First-principles data

monoclinic CsBSe3 in P2_1/c
functional: PBE
volume: 31.2 Å³/atom
experiment: volume = 28.56 Å³/atom (diffraction)